Formula	Symmetry	Case	Method	Remark	Result	measured
C14H12F4Br2N2	P21/c	-	PET-MAD-S 1.6+D3(BJ) (machine-learned potential)	-	VRH shear modulus G 5.51 GPa; Hill-averaged Young's modulus 13.84 GPa; VRH Poisson's ratio 0.256	-
Li2S4ScY	P2/m	lattice parameters set to Li2YScSe4 values	PBEsol	-	Debye temperature derived from elastic moduli 322.7 K	-
Cd5S6SeZn2	R3m	-	r2SCAN+D3(BJ)	doubtful: it includes the strain energy of another functional's geometry	formation enthalpy -0.83 eV/atom	-
Ga2NiRu2	I4mm	lattice parameters set to Ru2NiAl2 values	PBEsol	-	density of states N(E) averaged over approximately EF ± 0.2 eV 1.261 states/eV per atom	-
AlNi9Sn2	P4/mmm	-	GAM	-	density of states N(E) averaged over approximately EF ± 0.4 eV 1.041 states/eV per atom	-
cesium hexachlororhenate	Fm-3m	-	PBEsol	-	net spin moment 0.33 μ_B/atom	-
CoGeZr	P6_3/mmc	-	PBEsol	-	density of states N(E) averaged over approximately EF ± 0.2 eV 0.880 states/eV per atom	-
Ag2Au4Y	I4/mmm	+1% biaxial strain parallel to (001)	r2SCAN	-	density of states N(E) averaged over approximately EF ± 0.2 eV 0.473 states/eV per atom; ΔE vs. the undeformed cell 1.737 meV per atom; mean in-plane stress σ∥ (positive = tensile) 1.583 GPa	-
N3Sn2Y	I4/mmm	-	r2SCAN	-	density ρ 7.056 g/cc; mean nearest-neighbor separation 2.416 Å; unit-cell parameter a 3.416 Å; lattice parameter c 14.86 Å; mean Sn-site bond distance (CN = 6) 2.436 Å	-
Mo2TaV3C4	P-3m1	-	r2SCAN	-	density of states N(E) averaged over approximately EF ± 0.2 eV 0.526 states/eV per atom	-
AsAuSr	P6_3/mmc	-	r2SCAN	-	formation enthalpy -1.07 eV/atom	-
Nb5Zn	P4/mmm	-	PBEsol	-	density ρ 8.590 g/cc; mean nearest-neighbor separation 2.716 Å; unit-cell parameter a 2.716 Å; lattice parameter c 13.89 Å; mean Nb-site bond distance (CN = 12) 2.933 Å	-
Al3TaTi2	Cmmm	uniaxially strained by -1.2% along [100]	PET-MAD-S 1.6 (machine-learned potential)	-	ΔE vs. the undeformed cell 0.546 meV per atom; uniaxial stress σ (positive in tension) -0.853 GPa	-
Cd5MgSe4Te2	P3m1	-	PBEsol	-	theoretical direct band gap 0.165 eV	-
CoO2Pd delafossite	-	+2% strain along the [0001] axis, no transverse cell relaxation	r2SCAN	-	density of states N(E) averaged over approximately EF ± 0.2 eV 0.138 states/eV per atom; ΔE vs. the undeformed cell 7.225 meV per atom; uniaxial stress σ (positive in tension) 11.03 GPa; ⟨vF⟩ 5.509 10⁵ m/s	-
stannite Cu2HgSnSe4	I-42m	-1.2% biaxial strain in the (001) plane	r2SCAN	-	volume per atom 24.5 Å³/atom	unstrained Cu2HgSnSe4 (I-42m): volume = 24.25 Å³/atom (diffraction)
Hg2MgTe6Zn3	P3m1	-	GW (G0W0@r2SCAN)	-	theoretical band gap Eg 1.20 eV	-
InMoO4	P-3m1	-	DD-r2SCANH	-	theoretical band gap Eg 5.87 eV	-
manganese monoboride	Cmcm	-	PBEsol	-	unit-cell parameter a 2.913 Å; length of lattice vector b 7.531 Å; lattice parameter c 2.936 Å; density ρ 6.781 g/cc; mean nearest-neighbor separation 1.970 Å; d_min(Mn–first shell) 2.140 Å	a = 3.01, b = 7.639, c = 2.942 Å (single crystal, single-crystal X-ray diffraction, on the paper's own axes); MnB (Pnma): density = 6.2 g/cm³ (288 K)
AlN2Ti3 MAX phase	-	-	r2SCAN	-	formation enthalpy -1.52 eV/atom	-
AsB3P2	P3m1	-	LDA	-	theoretical direct band gap 2.642 eV	-
C6H3I2NSe3	P-1	uniaxially strained by +3% along [010]	rVV10	-	ΔE vs. the undeformed cell 0.506 meV per atom; uniaxial stress σ (positive in tension) 0.285 GPa	-
CdHgSeTe	P3m1	-	HSE06	-	theoretical direct band gap 0.212 eV	-
Cs3H2F	P-3m1	-	PBE0	-	strong-absorption edge at α = 10 × 10⁴ cm⁻¹ 4.784 eV; reflectivity at 589 nm 5.603 %; 589 nm refractive index 1.620; k (589 nm) 0.000; 193 nm refractive index 1.850; k (193 nm) 0.317	-
Nb2O8Pb3	R-3m	lattice parameters set to Ba3Nb2O8 values	optB88-vdW	doubtful	directionally averaged hole effective mass (harmonic mean) 1.570 m_e	-
Ga2In	I4/mmm	-	LDA	-	volume per atom 19.7 Å³/atom	-
CoIn2NiSn2	R3m	-	r2SCAN	-	density ρ 8.331 g/cc; mean nearest-neighbor separation 2.653 Å; unit-cell parameter a 4.350 Å; lattice parameter c 21.34 Å; mean distance between the Sn site and its first-shell neighbors 2.838 Å	-
Fe3Si2	R-3m	-	PBEsol	-	formation enthalpy -0.39 eV/atom	-
BaHfPd2Sb2	P-3m1	-	vdW-DF-cx	doubtful: it includes the strain energy of another functional's geometry	formation enthalpy -0.85 eV/atom	-
W5Mo7	P2/m	-2% biaxial strain in the (001) plane	PBEsol	doubtful	density of states N(E) averaged over approximately EF ± 0.4 eV 0.556 states/eV per atom	-
Al5As4InP2	Cm	-	r2SCAN	doubtful	electron effective mass m* 0.33 m_e	-
AgCo4Ru5	P4/mmm	-	r2SCAN	doubtful	c44 136.1 GPa; VRH Poisson's ratio 0.270; longitudinal sound velocity vl (polycrystalline) 4.768 km/s; transverse acoustic velocity vT in polycrystalline form 2.675 km/s; Debye temperature derived from elastic moduli 378.0 K	-